formula  space group  case  method  remark  result  experiment
Ni  Fm-3m  -  WC  -  elastic constant C12 176.8 GPa; largest spin moment on one atom 0.623 μB  C12 = 150.8 GPa (0 K), ordered moment = 0.6 μB (fcc, for Ni, 0 K, neutron diffraction)
Mo4AlC3  P63/mmc  under uniaxial strain of -1.5% in the [11-20] direction  PET-OMAD-S (machine-learned potential)  -  volume 11.6 Å³/atom  -
SnGeSi2O8  P1  -  GLLB-SC  -  mean electron mass 0.76 m_e  -
Y3Sc2GaN6  P3m1  -  PBEsol  -  calculated band gap 0.24 eV  -
CdP2SnS6  R-3  R-3 configuration, 100% heteroatomic pairs  optB88-vdW  -  mean electron mass 0.49 m_e  -
Nd2Li3Ag  R-3m  under uniaxial strain of +3% in the [0001] direction  PBEsol  -  uniaxial stress, positive in tension 1.290 GPa  -
La2Ni4Zn3Ge3  P6/mmm  biaxial ε∥ = +1.2%, (0001) plane  PBEsol  -  calculated band gap 0.00 eV  -
InGaAlSb3  P3m1  -  PBEsol  -  density 5.180 g/cm³; mean distance to the nearest neighbour 2.684 Å; lattice constant a 4.430 Å; lattice constant c 10.88 Å; mean distance from the Sb site to its 4 nearest neighbours 2.716 Å  -
SbAlNP  R3m  -  r2SCAN  doubtful: the gap is so narrow that the bands may be inverted  mean electron mass 0.32 m_e  -
SrCdSnH2  P3m1  -  vdW-DF-cx  -  volume 18.6 Å³/atom  -
HfTaS3Se  P3m1  -2.25% uniaxial strain along [1-100]  PBE+D3(BJ)  -  volume 20.3 Å³/atom  -
Ta5NbN6  Cm  under uniaxial strain of +3% in the [100] direction  r2SCAN  -  energy relative to the unstrained cell 13.96 meV/atom; uniaxial stress, positive in tension 13.01 GPa  -